Computed values

DFT-r2SCAN predicts that rock-salt NbC (Fm-3m) has a crystal density of 7.745 g cm⁻³, an average nearest-neighbor distance ⟨dNN⟩ of 2.240 Å, a unit-cell parameter a of 4.481 Å and a ⟨dNN⟩ (Nb site, 6-fold coordination) of 2.240 Å. Experimentally, it has a density of 7.82 g/cm³ (face-centred cubic) and a = 4.47 Å (fcc, 298 K). DFT-PBE predicts that MnKH₃ (Pm-3m, no. 221) (no spin) (remark: doubtful) has a density of states within about 0.4 eV of the Fermi energy of 1.129 states/eV per atom. DFT-PBEsol predicts that CaMg4Nd (R3m) has a V/N of 27.2 Å^3/atom. r2SCANh gives Nb₂Pd₃S₈ (Pbam, no. 55) (on the lattice of Pd3Nb2Se8) (remark: doubtful: a control may not isolate what it is meant to, or may not be quite as described) a calculated bandgap energy of 1.40 eV. GW (G₀W₀@PBE) predicts that lithium gallate (LiGaO₂) (P6₃/mmc, no. 194) has a calculated bandgap energy of 4.60 eV. Experimentally, LiGaO2 (Pna21) has a band gap of 5.2 eV. DFT-PBEsol predicts that NiPtNb (Imm2, no. 44) (on the lattice of VPtNi) has a calculated bandgap energy of 0.00 eV. SevenNet-l3i5+D3(BJ) (machine-learned potential) predicts that ScInO₃ (P3m1, no. 156) has a V/N of 11.9 Å^3/atom. PET-OMat-S (machine-learned potential) predicts that ordered SnSe₀.₂₅Te₀.₇₅ (P4/mmm, no. 123) (-4.5% biaxial strain in the (001) plane) has a lowest optical-branch frequency at the BZ center (negative for an imaginary mode) of -33.21 cm-1. DFT-PBEsol gives MgPd2Sn2 (P4/nmm) a V/N of 20.4 Å^3/atom. MACE-MPA-0+D3(BJ) (machine-learned potential) predicts that ordered Zr₀.₅Ti₂.₅N₂O₃ (Cm, no. 8) (-0.5% biaxial strain in the (001) plane) has a V/N of 11.9 Å^3/atom. DFT-PBE predicts that AlNbN₂ (P-3m1, no. 164) (+2.4% biaxial strain in the (0001) plane, other dimensions held) has an average nearest-neighbor distance ⟨dNN⟩ of 2.132 Å, a smallest first-neighbour distance of nitrogen of 2.082 Å and a longest N bond length in the first coordination shell of 2.283 Å. PET-MAD-S 1.6 (machine-learned potential) predicts that B20 nickel monosilicide (P2₁3, no. 198) (-0.8% biaxial strain in the (001) plane) has a V/N of 11.2 Å^3/atom. In experiments on unstrained NiSi (Pnma), the volume is 12.10 Å³/atom (diffraction). DFT-PBE predicts that AlIn₄SbAs₆ (C222, no. 21) has a density of states within about 0.4 eV of the Fermi energy of 0.201 states/eV per atom. Stillinger-Weber (force field) predicts that Zn2SeTe (R3m) (at 3 GPa) has a V/N of 24.8 Å^3/atom. DFT-PBEsol gives Ti₂WHfO₈ (Pmm2, no. 25) (-1.5% biaxial strain in the (001) plane) a V/N of 17.2 Å^3/atom. DFT-PBEsol gives defect chalcopyrite manganese thiogallate (spins alternating (110) planes) a net magnetic moment μ of 0.00 μ_B/atom.